Calculated properties

Formula	Space group	Case	Method	Remark	Result	measured
InN	F4̄3m	-1% equibiaxial strain in (001)	DFT-LDA	-	lowest optical phonon frequency at Γ (imaginary shown as negative) 467.0 cm⁻¹	-
Sr₃AsSb	Pm3̄m	-	DFT (PBEsol)	-	crystal density 3.981 g/cm^3; average nearest-neighbor distance ⟨dNN⟩ 3.122 Å; unit cell dimension a 5.766 Å; average nearest-neighbor distance at the 2-coordinate Sr site 2.883 Å	-
Ta₂O₅	Cmmm	-	DFT-LDA	-	mean atomic volume 13.5 Å^3/atom	Ta2O5 (Pmmm): volume = 12.73 Å³/atom (diffraction)
ZrHfO4	Pnc2	on the lattice of ZrTiO4	PBE+U+D3(BJ)-ATM	-	calculated minimum direct energy gap 4.583 eV	-
BeZnSe₂	P3m1	-	DFT (PBE)	without LO-TO splitting	maximum zone-center phonon frequency (no LO-TO splitting) 492 cm⁻¹	-
LiPd	P-6m2	-	WC	-	mean atomic volume 13.5 Å^3/atom	volume = 13.70 Å³/atom (diffraction)
ZrTiO₄	Cm	-2.4% equibiaxial strain in (010)	PET-MAD-S 1.6 (machine-learned potential)	-	E(ε) − E(0) 15.44 meV atom⁻¹; average in-plane stress (tensile positive) -7.869 GPa	-
CdSn₃Zn₂O₆	P4mm	-	r2SCAN meta-GGA	-	calculated band-gap energy 0.00 eV	-